[rVV10] As2S3 [Pmn21]: cell volume per atom = 26.5 Å^3/atom [expt.: As2S3 (P21/c): volume 23.38 Å³/atom (diffraction)]
[PBEsol] MgLaAg2Al [I-4m2]: cell volume per atom = 22.0 Å^3/atom
[PBEsol] scandium zirconium gallium nitride Sc2ZrGaN [P4/mmm]: cell volume per atom = 16.5 Å^3/atom
[PBEsol] Ni5Tl [Cmmm]: cell volume per atom = 12.1 Å^3/atom
[HSE06] silver tantalum chloride AgTaCl6 [R-3]: cell volume per atom = 26.8 Å^3/atom
[PBEsol] intermetallic Co2NiCu3Sn6 [R-3], at p = 12 GPa: cell volume per atom = 15.9 Å^3/atom
[r2SCAN] indium gallium aluminum arsenide In3GaAl2As6 [P3m1]: cell volume per atom = 25.6 Å^3/atom
[r²SCAN+SOC] Sc3P2Se [Immm]: cell volume per atom = 19.3 Å^3/atom
[HISS] intermetallic Au3In [Pm-3m]: cell volume per atom = 18.3 Å^3/atom [expt.: Au3In (Pmmn): volume 17.98 Å³/atom (diffraction)]
[CHGNet 0.3.0 (machine-learned potential)] MAX-phase GaNb2C, biaxially strained by +2.4% in the (10-10) plane: cell volume per atom = 14.9 Å^3/atom
[PBEsol] GaIn2AsSb2 [I-4m2]: cell volume per atom = 30.4 Å^3/atom
[SCAN] intermetallic ZrAu2Al [Fm-3m]: cell volume per atom = 17.6 Å^3/atom
[SOGGA] HgAg2GeS2Te2 [Fmm2]: cell volume per atom = 26.3 Å^3/atom
[HSE06] Cs2CaCl4 [I4/mmm]: cell volume per atom = 36.4 Å^3/atom
[PBEsol] chalcopyrite AlAgTe2: cell volume per atom = 29.9 Å^3/atom [expt.: volume 29.31 Å³/atom (diffraction)]
[PET-OMat-S (machine-learned potential)] tungsten oxide WO3 [P-421m], biaxially strained by -0.75% in the (100) plane (remark: doubtful): cell volume per atom = 14.1 Å^3/atom [expt.: unstrained WO3 (P21/c): volume 13.22 Å³/atom (diffraction)]